## Au3Cu2 (P-3m1)
EAM (force field) results
remark: without LO-TO splitting
highest Γ-point phonon frequency: 199 cm⁻¹

## AlGaIr12Ta2 (I4/mmm)
PBEsol results
V/N: 14.3 Å³ per atom

## CoSiZr (Pnma), +2.4% biaxial strain parallel to (010)
r2SCAN+rVV10 results
electronic DOS in a window of about ±0.4 eV centered on the Fermi energy: 0.672 states/eV per atom
E(ε) − E(0): 15.89 meV per atom
avg. in-plane stress (+ = tension): 6.973 GPa

## AlIn3Se4 (P1), 50% unlike-species pairs, P1 ordering
HSE06+D3 results
mass per unit volume: 4.943 g/cc
mean nearest-neighbour (NN) spacing: 2.522 Å
lattice parameter along the a axis: 7.897 Å
unit-cell edge length b: 7.897 Å
cell length c: 8.849 Å

## Al12Hf (Fm-3m)
PET-OMAD-S (machine-learned potential) results
remark: without LO-TO splitting
highest Γ-point phonon frequency: 480 cm⁻¹

## Co2B (dicobalt boride) (I4/mcm), ISPIN = 1
N12 results
V/N: 8.5 Å³ per atom
experimental value: Co2B (I4/mcm): volume 8.85 Å³/atom (diffraction)

## CsHgN3O6 (R3), -4.5% biaxial strain parallel to (0001)
r²SCAN results
remark: doubtful
reciprocal of the direction-averaged inverse hole effective mass: 1.304 m_e

## AuSb2U (P4/nmm), +3% biaxial strain parallel to (001)
r2SCAN+SOC results
electronic DOS in a window of about ±0.4 eV centered on the Fermi energy: 0.757 states/eV per atom
largest local spin magnetic moment μ_spin: 2.366 μ_B
max. abs. orbital moment on a single atom: 1.783 μ_B

## TiSe2 (titanium(IV) selenide) (P42/mnm)
PBEsol results
electronic DOS in a window of about ±0.2 eV centered on the Fermi energy: 0.211 states/eV per atom

## epsilon-bismuth trioxide (Pccn), -2.4% biaxial strain parallel to (001)
r²SCAN results
V/N: 17.4 Å³ per atom
experimental value: unstrained Bi2O3 (Pccn): volume 17.62 Å³/atom (293 K, diffraction)

## CdGeLi2 (Fm-3m)
LDA results
ΔEf: -0.33 eV/atom

## Cd2Mn (P4/mmm)
TM results
remark: not the ground state
electronic DOS in a window of about ±0.2 eV centered on the Fermi energy: 0.591 states/eV per atom
Fermi-surface average of vF: 5.963 10⁵ m/s
spin polarisation in the vicinity of the Fermi level: -40.89 %
largest local spin magnetic moment μ_spin: 3.545 μ_B

## Al4NiPt4Ru (Amm2)
PBEsol results
magnetic moment: 0.02 μ_B/atom

## Pd2Pt3Ni2 (I4mm), on the lattice of Co2Pt3Ni2
r²SCAN results
electronic DOS in a window of about ±0.2 eV centered on the Fermi energy: 1.193 states/eV per atom
spin polarisation in the vicinity of the Fermi level: -24.69 %
largest local spin magnetic moment μ_spin: 0.770 μ_B

## Ca2Pd3AgSn4 (P-4m2)
r²SCAN results
mass per unit volume: 7.158 g/cc
mean nearest-neighbour (NN) spacing: 2.810 Å
lattice parameter along the a axis: 4.541 Å
cell length c: 11.05 Å
mean radius of the first coordination shell around the tin site: 2.689 Å

## AlCo5Ga4 (P4/mmm), -0.75% [110] uniaxial strain
HSE06 results
remark: doubtful: the average over energy may be far from the value at the Fermi level itself, and can even change the other way
electronic DOS in a window of about ±0.2 eV centered on the Fermi energy: 0.264 states/eV per atom